PBE gives the (010) surface of InAl3As4 (space group Cm) (10.2 Å film) a calculated Eg of 0.85 eV. Experiment gives bulk CdSe (sphalerite, F-43m) a band gap of 1.7 eV (300 K, direct). PBE gives the (110) surface of zinc-blende CdSe (space group F-43m) (4.4 Å film) a calculated Eg of 1.87 eV. optB88-vdW predicts that YLiSi (space group P-62m, No. 189) has a calculated Eg of 0.00 eV. LDA gives the (010) InGaAlBSb₄ surface (space group Cm, No. 8) (6.4 Å film) (remark: doubtful: the gap is so narrow that the bands may be crossed or inverted) a calculated Eg of 0.03 eV. In experiments on GeSe (Pnma), the band gap is 1.13 eV (single crystal, room-temperature absorption). GLLB-SC gives alpha-germanium(II) selenide a calculated Eg of 1.60 eV. Measurements on bulk ZnGeN2 (Pna21) find a band gap of 3.4 eV (photoluminescence). PBEsol predicts that the (11-20) face of ZnGeN₂ (zinc germanium dinitride) (space group R3m, No. 160) (9.7 Å film) has a calculated Eg of 0.28 eV. HSE06@PBE predicts that InAlO₃ (space group R3c, No. 161) has a calculated Eg of 4.03 eV. TPSS gives the (110) face of RbAu (rubidium auride) (space group Pm-3m, No. 221) (11.9 Å film) a calculated Eg of 0.98 eV. HSE06@PBE gives the (11-20) ordered Mg₀.₅Cd₀.₅Te surface (space group P3m1, No. 156) (6.9 Å film) a calculated Eg of 2.86 eV. PBEsol gives Ge2P2Te (space group P-3m1) a calculated Eg of 0.00 eV. In experiments on bulk ZnGeP2 (chalcopyrite, I-42d), the band gap is 2.2 eV (298 K). LDA predicts that the (110) chalcopyrite zinc germanium diphosphide surface (space group I-42d, No. 122) (7.7 Å film) has a calculated Eg of 0.58 eV. As measured, GaAs (F-43m) has a band gap of 1.42 eV (sphalerite, 298 K). HSE06@PBE gives GaAs (gallium monoarsenide) a calculated Eg of 0.85 eV.